Calculated properties

SrCuO2 (Cmmm)
functional: N12
volume per atom: 13.1 A^3/atom

Li2HgGeS2Se2 (Fmm2)
functional: PET-MAD-S 1.6 (machine-learned potential)
volume per atom: 23.0 A^3/atom

CsGeSbI6 (P-31c)
functional: HSE06
volume per atom: 50.9 A^3/atom

GdNi2P2 (I4/mmm)
functional: SevenNet-l3i5 (machine-learned potential)
volume per atom: 14.3 A^3/atom

CdSn3O4 (I4mm), 2 GPa
functional: HSE06+D3
volume per atom: 16.0 A^3/atom

Mn4AgC2As (P-6m2)
functional: PBEsol
volume per atom: 11.2 A^3/atom

Heusler MnCo2Si, biaxial ε∥ = +1.2%, (001) plane
functional: PET-OMat-S (machine-learned potential)
volume per atom: 11.3 A^3/atom
measured: unstrained MnCo2Si (Fm-3m): volume = 11.09 Å³/atom (diffraction)

KNa2YCl6 (R3), biaxial ε∥ = +3%, (0001) plane
functional: HSE06
volume per atom: 29.7 A^3/atom

Al3NbMo4 (P4/mmm), biaxial ε∥ = -1.5%, (100) plane
functional: PBEsol
volume per atom: 15.1 A^3/atom

Hg2Zn5S7 (I-4m2)
functional: LDA
volume per atom: 20.0 A^3/atom

CB4Cl6O (R3m), at 1 GPa
functional: HSE06+D3
volume per atom: 20.6 A^3/atom
measured: CB4Cl6O (R3m) at ambient pressure: volume = 22.69 Å³/atom (292 K, diffraction)

Zn3V2O8 (R-3m), -2% biaxial strain in the (0001) plane
functional: MACE-MPA-0 (machine-learned potential)
volume per atom: 11.5 A^3/atom